* rhombohedral LaLuAl₂O₆ (#155): PBE lowest zone-center optical phonon frequency (negative if imaginary) -110.1 cm⁻¹
* ZrMnAu (C2/m), -3% biaxial strain in the (010) plane: PBEsol net magnetic moment μ 0.99 μB/atom
* orthorhombic Au₃AgCu₄Sn₄ (#38): PBE (remark: doubtful: it includes the strain energy of another functional's geometry) formation energy per atom -0.04 eV atom⁻¹
* trigonal Mg₂CdZn₃O₆ (#156), +2% biaxial strain in the (0001) plane: MACE-MPA-0 (machine-learned potential) V/N 13.2 Å3/atom
* monoclinic SiGe (#15): PBEsol crystallographic density Dx 3.900 g/cm³, mean nearest-neighbour distance 2.381 Å, unit-cell parameter a 7.858 Å, unit cell dimension b 7.858 Å, cell parameter along the c axis 6.800 Å, cell angle beta (conventional cell) 125.2 deg
* tetragonal Ta₄WC₅ (#87): PBEsol electronic density of states near the Fermi level (within about 0.2 eV) 0.347 states/eV per atom
* trigonal SrMn₂As₂ (#164), spins ferromagnetic: WC electronic density of states near the Fermi level (within about 0.4 eV) 0.804 states/eV per atom, near-EF spin polarization -5.19 %, largest single-site spin moment (m_max) 2.267 μ_B; vs measured: SrMn2As2 (trigonal CaAl2Si2-type, P-3m1): ordered moment = 3.6 μB (for Mn, neutron diffraction)
* rhombohedral Mn₂FeTe₃ (#167), -3% biaxial strain in the (0001) plane: PBEsol unit-cell parameter a 6.892 Å, cell parameter along the c axis 15.84 Å, crystallographic density Dx 8.387 g/cm³, mean nearest-neighbour distance 2.636 Å, minimum first-shell distance around Te 2.636 Å, d_max from Te to its first coordination shell 2.676 Å
* monoclinic PbCd₆HgSe₈ (#6), +0.5% biaxial strain in the (001) plane: PBEsol unit-cell parameter a 7.557 Å, unit cell dimension b 4.363 Å, cell parameter along the c axis 14.37 Å, crystallographic density Dx 6.007 g/cm³, mean nearest-neighbour distance 2.657 Å, minimum first-shell distance around Se 2.633 Å
* rhombohedral KLuF₄ (#166): PET-MAD-S 1.6 (machine-learned potential) G_Hill 30.75 GPa, Young's modulus (Voigt–Reuss–Hill average) 78.68 GPa, elastic stiffness constant C11 111.3 GPa, elastic stiffness constant C12 53.52 GPa, elastic stiffness constant C13 32.54 GPa, elastic stiffness constant C33 85.74 GPa
* Co2ZrSi6 (P-3m1), -1% biaxial strain in the (11-20) plane: PBE electronic density of states near the Fermi level (within about 0.2 eV) 0.315 states/eV per atom, ΔE vs. the undeformed cell 2.501 meV atom⁻¹, avg. in-plane stress (+ = tension) -2.682 GPa
* hexagonal Co₄MgGe (#187), at 10 GPa: MACE-MPA-0 (machine-learned potential) V/N 11.5 Å3/atom
* hexagonal TiS₂ (#194): r2SCAN+rVV10 (remark: doubtful: it includes the strain energy of another functional's geometry) total-energy difference E − E_Fd-3m 157.0 meV atom⁻¹
* orthorhombic YFe₁₀Si₂ (#71): PBE largest single-site spin moment (m_max) 2.360 μ_B
* trigonal Pb₂SnZr₃O₉ (#164): r²SCAN V/N 14.5 Å3/atom
* trigonal SrGaAl₂Si (#164), +1% uniaxial strain along [1-100]: r²SCAN unit-cell parameter a 4.193 Å, cell parameter along the c axis 15.44 Å, crystallographic density Dx 3.410 g/cm³, mean nearest-neighbour distance 2.689 Å, minimum first-shell distance around Al 2.550 Å, d_max from Al to its first coordination shell 2.967 Å
* tetragonal NbNi₉Ga₂ (#123): PW91 (remark: doubtful: the average over energy may be far from the value at the Fermi level itself, and can even change the other way) electronic density of states near the Fermi level (within about 0.4 eV) 0.541 states/eV per atom
* BiVO4 (Cmmm): vdW-DF-cx (remark: without LO-TO splitting) highest phonon wavenumber at q = 0 (without LO–TO splitting) 708 cm⁻¹; vs measured: BiVO4 (C2/c): highest zone-centre phonon = 831 cm⁻¹ (295 K, Raman scattering)
* orthorhombic SnGeS₂ (#31), +1.8% shear strain between [001] and [100]: PBEsol0 calculated min. direct gap 2.197 eV
* rhombohedral TiSi₄C₅ (#160), +1% biaxial strain in the (0001) plane: GFN1-xTB (tight binding) electron effective mass 1.67 mₑ
* tetragonal Ni₂Si₅ (#123): PBE crystallographic density Dx 4.410 g/cm³, mean nearest-neighbour distance 2.379 Å, unit-cell parameter a 2.721 Å, cell parameter along the c axis 26.21 Å, average distance from the Ni site to its first coordination shell 2.481 Å
* wurtzite GaN (#186): GW (G₀W₀@LDA) calculated energy gap 2.93 eV; vs measured: band gap = 3.39 eV (300 K)
* barium monoferrite (BaFe2S4) (I4/m), +0.8% biaxial strain in the (001) plane: AM05 reciprocal of the direction-averaged inverse hole effective mass 1.587 mₑ, largest single-site spin moment (m_max) 2.685 μ_B
* tetragonal FeGe₂ (#123): MACE-MPA-0 (machine-learned potential) formation energy per atom -0.04 eV atom⁻¹
* orthorhombic Ba₂ZrTiO₆ (#38): vdW-DF-C09 V/N 13.9 Å3/atom
* Hf₃S₅Te, freestanding sheet: BLYP ionisation energy 5.63 eV
* hexagonal LaInGa (#187): SevenNet-0 (machine-learned potential) elastic stiffness constant C44 9.62 GPa, polycrystalline Poisson's ratio ν (Hill average) 0.449
* Mg2SSe (R-3m): PBEsol reciprocal of the direction-averaged inverse hole effective mass 0.399 mₑ
* VZrS4, sheet: PBEsol mean nearest-neighbour distance 2.404 Å, z_max − z_min of the atomic positions 2.981 Å, unit-cell parameter a 3.406 Å, unit cell dimension b 5.915 Å, mean bond length between the V site and its 6 nearest neighbours 2.381 Å
* K5AuSb2 (R-3m): HSE06@PBE calculated min. direct gap 1.527 eV
* rhombohedral Fe₂Co₂Ni (#160), +1.5% uniaxial strain along [11-20], other dimensions held: PBEsol near-EF spin polarization -46.81 %, largest single-site spin moment (m_max) 2.443 μ_B, ΔE vs. the undeformed cell 1.964 meV atom⁻¹, uniaxial normal stress (compression negative) 4.669 GPa
* fluorite CdF₂ (#225): r²SCAN (remark: without LO-TO splitting) highest phonon wavenumber at q = 0 (without LO–TO splitting) 319 cm⁻¹; vs measured: highest zone-centre phonon = 315 cm⁻¹ (300 K, Raman scattering)